Compound  Symmetry  Case  observed  Method  Result
intermetallic Ta2Mo  #69  -  -  RPBE  N(E) within ~0.4 eV of E_F 0.914 states/eV per atom
intermetallic FeRuCo3Ni3  #25  2:2 superlattice  -  DFT-PBE  N(E) within ~0.4 eV of E_F 1.143 states/eV per atom; spin polarisation in the vicinity of the Fermi level -27.83 %; maximum local spin moment 2.803 μ_B
L10 NiFe  #123  -  NiFe (alloy, Fm-3m): ordered moment = 2.6 μB (for Fe, neutron diffuse scattering)  DFT-PBE  N(E) within ~0.4 eV of E_F 0.773 states/eV per atom; spin polarisation in the vicinity of the Fermi level -42.01 %; maximum local spin moment 2.631 μ_B
palladium tin platinum telluride Pd2SnPtTe4  #6  1:1 superlattice  -  DFT (LDA)  N(E) within ~0.4 eV of E_F 0.516 states/eV per atom
lanthanum nickel germanide LaNi2Ge2  #139  -  -  LDA+SOC  N(E) within ~0.4 eV of E_F 0.775 states/eV per atom
HfZr3C2N2  #25  2:2 superlattice  -  rSCAN  N(E) within ~0.4 eV of E_F 0.191 states/eV per atom
VSnSe4  P-3m1  -  -  DFT-PBE  N(E) within ~0.4 eV of E_F 0.495 states/eV per atom; spin polarisation in the vicinity of the Fermi level 68.09 %; maximum local spin moment 1.673 μ_B
CrSiMo2N4  #187  1:1 superlattice  -  DFT-PBEsol  N(E) within ~0.4 eV of E_F 0.488 states/eV per atom